Q: What does GGA-PBEsol give for Ga3P2As [Imm2]?
A: The heat of formation is -0.37 eV per atom.

Task: estimate the GGA-PBEsol result for In2B3AsBi4 [R3m].
Answer: heat of formation 0.50 eV per atom

Q: What does r²SCAN give for CoRh3Sn8 [P422]?
A: The heat of formation is -0.24 eV per atom.

Q: What does optB88-vdW give for wolframite-type NiMoO4 [P2/c] (+2% biaxial strain in the (010) plane, other dimensions held) (remark: not the ground state)?
A: The total magnetic moment per atom is 0.33 μB/atom.

Q: What does GGA-PBEsol give for Co2PdNi2 [C2/m]?
A: The electronic DOS in a window of about ±0.2 eV centered on the Fermi energy is 1.143 states/eV per atom, the spin polarization near the Fermi level is -72.69 %, the G_VRH is 99.18 GPa, the VRH Young's modulus is 259.2 GPa, the largest single-site spin moment (m_max) is 1.790 μ_B and the isotropic Poisson ratio (VRH) is 0.307.

Q: What does rMGGAC give for Na2AgBr3 [Immm]?
A: The conduction-band effective mass is 0.36 m0.

Q: What does MACE-MPA-0 (machine-learned potential) give for Sc2Cu2Zn [Immm]?
A: The incompressibility is 83 GPa.

Task: estimate the PET-OMat-S (machine-learned potential) result for Na2ZnSiTe4 [I-4].
Answer: heat of formation -0.51 eV per atom

Task: estimate the PBEsol0 result for Ag2CdSiSe2Te2 [C2].
Answer: atomic volume 27.5 Å3/atom

Q: What does GGA-PBEsol give for YTiCu2 [P4/mmm] (on the lattice of YTiRu2)?
A: The electronic DOS in a window of about ±0.2 eV centered on the Fermi energy is 1.104 states/eV per atom, the average v_F is 2.550 10⁵ m/s, the spin polarization near the Fermi level is 27.54 %, the largest single-site spin moment (m_max) is 0.333 μ_B, the ħω_p (directional average) is 4.155 eV and the bare in-plane plasma frequency ω_p,ab is 4.445 eV.

Q: What does GGA-PBEsol give for Fe5Al3 [Im-3m]?
A: The total magnetic moment per atom is 0.54 μB/atom.

Q: What does TASK give for RbBrCl2 [R-3m] (remark: doubtful)?
A: The conduction-band effective mass is 2.01 m0.

Task: estimate the GGA-PBEsol result for CuInSiTe4 [I-4].
Answer: atomic volume 30.3 Å3/atom

Q: What does SCAN+rVV10 give for AuCu [R-3m]?
A: The electronic DOS in a window of about ±0.2 eV centered on the Fermi energy is 0.292 states/eV per atom and the average v_F is 11.34 10⁵ m/s.

Q: What does TASK give for Ga2Si2O7 [C2/m]?
A: The conduction-band effective mass is 0.45 m0.

Q: What does LDA give for NiTi [P21/m] (-2% uniaxial strain along [100])?
A: The atomic volume is 12.7 Å3/atom.
When unstrained NiTi (P21/m) is measured, the volume is 13.68 Å³/atom (diffraction).